hybrid DFT (HSE06) run on TaNbCuAl3 (R3m) finished: average volume per atom = 15 Å³/atom
DFT-PBEsol run on Ag2S3 (Fdd2) finished: average volume per atom = 20 Å³/atom
hybrid DFT (HSE06) run on Ba2CrSbO6 (Fm-3m), +1.5% biaxial strain in the (111) plane finished: average volume per atom = 13 Å³/atom
PET-OMAD-S (machine-learned potential) run on chalcopyrite CuInSe2 (I-42d) finished: average volume per atom = 24 Å³/atom; vs experiment: volume = 24.30 Å³/atom (293 K, diffraction)
DFT-PBEsol run on KTaO3 (R-3) finished: average volume per atom = 15 Å³/atom; vs experiment: KTaO3 (Pm-3m): volume = 12.69 Å³/atom (298 K, diffraction)
PET-OMat-S (machine-learned potential) run on Mn3Pt (Pm-3m) finished: average volume per atom = 13 Å³/atom
SevenNet-0 (machine-learned potential) run on Ta2CrMn3 (R-3m) finished: average volume per atom = 13 Å³/atom
DFT (r2SCAN) run on LaLuCu2O2Se2 (P4mm) finished: average volume per atom = 17 Å³/atom
DFT (r2SCAN) run on CoGa2Se4 (I-42m) finished: average volume per atom = 24 Å³/atom
MACE-MPA-0 (machine-learned potential) run on YAlOSe2 (P4/nmm) finished: average volume per atom = 20 Å³/atom
r2SCAN+D3(BJ) run on CdSnO3 (P21/m) finished: average volume per atom = 15 Å³/atom
DFT (LDA) run on 3R-MoSe2 (R3m), biaxial ε_∥ = +2.4%, (0001) plane finished: average volume per atom = 20 Å³/atom
PET-OMat-S (machine-learned potential) run on InAl3N3As (R3m) finished: average volume per atom = 15 Å³/atom
PET-OMAD-S+D3(BJ) (machine-learned potential) run on Hf2TiS5Se (Cm), +4.5% uniaxial strain along [100] finished: average volume per atom = 20 Å³/atom
DFT (r2SCAN) run on MgCa3O4 (Cmmm) finished: average volume per atom = 13 Å³/atom
DFT (r2SCAN) run on ordered BaHf0.5Zr0.5O3 (P4/mmm) finished: average volume per atom = 15 Å³/atom
DFT (r2SCAN) run on CrZnAl2 (I-4m2) (remark: doubtful: a missing or small moment may come from starting with too little spin, or none) finished: average volume per atom = 13 Å³/atom
DFT (r2SCAN) run on RuPtGaGe (F-43m) finished: average volume per atom = 14 Å³/atom
DFT (r2SCAN) run on Pd8Te (I4/mmm), uniaxial strain ε = -1% along [001] finished: average volume per atom = 16 Å³/atom
rev-vdW-DF2 run on RbKAuAs (P21/m) finished: average volume per atom = 31 Å³/atom
vdW-DF3-opt1 run on Zr2Zn2Sn (Cmmm) finished: average volume per atom = 18 Å³/atom
PET-OMAD-S (machine-learned potential) run on SrCaRu2Si2 (P4mm) finished: average volume per atom = 21 Å³/atom
hybrid DFT (HSE06) run on Sc2Al (I4/mmm) finished: average volume per atom = 21 Å³/atom
DFT (r2SCAN) run on Sc2AsSe (P63/mmc) finished: average volume per atom = 21 Å³/atom
SevenNet-0 (machine-learned potential) run on K2PbF6 (P-3m1) finished: average volume per atom = 17 Å³/atom
TM run on SmIr2Ge2 (I4/mmm) (remark: doubtful: the cell isn't fully relaxed) finished: average volume per atom = 18 Å³/atom
DFT-PBEsol run on TiCu3S4 (I-42m) finished: average volume per atom = 18 Å³/atom
DFT (LDA) run on ordered AlP0.75As0.25 (I-42m), uniaxial strain ε = -1.2% along [001] finished: average volume per atom = 21 Å³/atom
SevenNet-0 (machine-learned potential) run on BiRhF6 (R-3) finished: average volume per atom = 16 Å³/atom
OFR2 run on Ru5Pt (P-6m2) finished: average volume per atom = 14 Å³/atom
hybrid DFT (HSE06) run on InGa2Al2As5 (I-4m2), -1.5% uniaxial strain along [110] finished: average volume per atom = 24 Å³/atom
HISS run on CaPdRuSi2 (I-4m2) finished: average volume per atom = 17 Å³/atom